1. trigonal ordered Hg₀.₂₅Zn₀.₇₅S (space group P3m1): PBEsol cell volume per atom 21 Å³/atom
2. tetragonal MoFeB₂ (molybdenum iron boride) (space group I4₁md): SevenNet-0 (machine-learned potential) cell volume per atom 9 Å³/atom
3. KI (space group Pm-3m), +2.4% biaxial strain in the (110) plane: PBE cell volume per atom 42 Å³/atom; vs lab value: unstrained KI (Fm-3m): volume 43.78 Å³/atom (diffraction)
4. triclinic La₄LuSc₃O₁₂ (lanthanum lutetium scandium oxide) (space group P1̄), under uniaxial strain of +1% in the [001] direction: r2SCAN cell volume per atom 14 Å³/atom
5. wurtzite AlN (space group P63mc), +1% uniaxial strain along [11-20]: revPBE+D3(BJ) cell volume per atom 10 Å³/atom; vs lab value: unstrained AlN (P63mc): volume 10.43 Å³/atom (diffraction)
6. monoclinic ordered GeCd₀.₅Zn₀.₅O₂ (space group Pm): PBE cell volume per atom 16 Å³/atom
7. rhombohedral ordered ZnS₀.₂₅Se₀.₇₅ (space group R3m): PBEsol cell volume per atom 22 Å³/atom
8. orthorhombic CaPb₂Zr₃O₉ (calcium lead zirconium oxide) (space group Amm2), under uniaxial strain of -2% in the [010] direction: MACE-MPA-0 (machine-learned potential) cell volume per atom 15 Å³/atom